Simulation summary

When Al₂GaAs₃ (Imm2) is calculated with HLE17, the calculated band gap is 1.7 eV.

When InTlCs₂Br₄ (P2/m) is calculated with HISS+SOC, the calculated band gap is 3.5 eV.

We ran optPBE-vdW on Zr3S3SeTe2 (Cm) (+3% biaxial strain in the (001) plane) and found that its calculated band gap is 0.2 eV.

We ran HSE06 on Zn₆YSb (P4/mmm) and found that its calculated band gap is 0.0 eV.

When Ni₂YGeAs (I4mm) is calculated with vdW-DF3-opt1, the calculated band gap is 0.0 eV.

We ran HSE06 on AcAg2BSe3S (P1) and found that its calculated band gap is 1.2 eV.

When MgS (F-43m) is calculated with r2SCAN+SOC, the calculated band gap is 4.1 eV.

We ran LDA on CdI2-type SiS2 (P-3m1) (-1.5% biaxial strain in the (0001) plane) and found that its calculated band gap is 1.1 eV.

When ScCu4Al (F-43m) is calculated with MS-B86bl, the calculated band gap is 0.0 eV.

We ran HSE06 on TiKF₂Cl₂ (P4/mmm) and found that its calculated band gap is 0.0 eV.

When Al₂Co₃V (P4/mmm) (under uniaxial strain of +2.4% in the [001] direction, other dimensions fixed) is calculated with LDA, the calculated band gap is 0.0 eV.

When BiOF (R-3m) is calculated with GLLB-SC, the calculated band gap is 5.6 eV. Experimentally, BiOF (P4/nmm) has a band gap of 3.64 eV (optical gap).

We ran HSE06 on ordered Sc₀.₂₅In₀.₂₅Al₀.₅N (C2/m) (at a pressure of 4 GPa) and found that its calculated band gap is 3.2 eV.

We ran PBEsol on AgCd₃Nb₃Ta₃ (Amm2) and found that its calculated band gap is 0.0 eV.

We ran r2SCAN0 on PSI (P3m1) and found that its calculated band gap is 2.5 eV.

When Ti₆SeO₅ (P-62m) is calculated with BEEF-vdW, the calculated band gap is 0.0 eV.

We ran r2SCAN+SOC on Zn₃Mg₃S₂Se₄ (Cm) (+1% axial strain in the [010] direction) and found that its calculated band gap is 2.5 eV.

We ran HSE06+D3 on Se (C222₁) and found that its calculated band gap is 2.2 eV. Experiment gives Se (hexagonal selenium, P3121) a band gap of 1.8 eV (quoted experimental value).

We ran HISS on ordered Zr₀.₅Ti₀.₅NiGe₂ (P4mm) (at a pressure of 15 GPa) and found that its calculated band gap is 0.0 eV.

When MnAl (Pm-3m) (+1.6% biaxial strain in the (110) plane) is calculated with rSCAN, the calculated band gap is 0.0 eV.

When MoVSi₂ (Pmm2) (fixed TiMoSi₂ cell) is calculated with MS1, the calculated band gap is 0.0 eV.

We ran HSE06 on ordered GaP₀.₂₅As₀.₂₅Sb₀.₅ (Pmm2) and found that its calculated band gap is 1.0 eV.

When La₂STeH₂ (P-3m1) is calculated with HSE06, the calculated band gap is 2.5 eV.

We ran HSE06 on SnZn₂In₃ (P4/mmm) (fixed Mg₃Zn₂Sn cell) and found that its calculated band gap is 0.0 eV.

When Sc₄As₃S (Cmmm) is calculated with optB86b-vdW, the calculated band gap is 0.0 eV.

When Cs₃SbTe₃ (R3m) is calculated with B3PW91, the calculated band gap is 2.3 eV.

When AlBN₂ (R3m) is calculated with SCAN, the calculated band gap is 3.5 eV.

We ran HISS on SrAlSi2 (P-3m1) and found that its calculated band gap is 0.0 eV.

We ran r2SCAN on BiTeO (I4/mmm) (fixed BiSeO cell) and found that its calculated band gap is 0.0 eV.

When CdCaSrBa₂ (P4/mmm) is calculated with HSE06, the calculated band gap is 0.0 eV.

We ran HSE06+D3 on BaSeSO₆ (R3) ((0001)-plane biaxial strain: -0.8%) and found that its calculated band gap is 5.5 eV.

We ran HSE06 on RuAl5 (P-3m1) and found that its calculated band gap is 0.0 eV.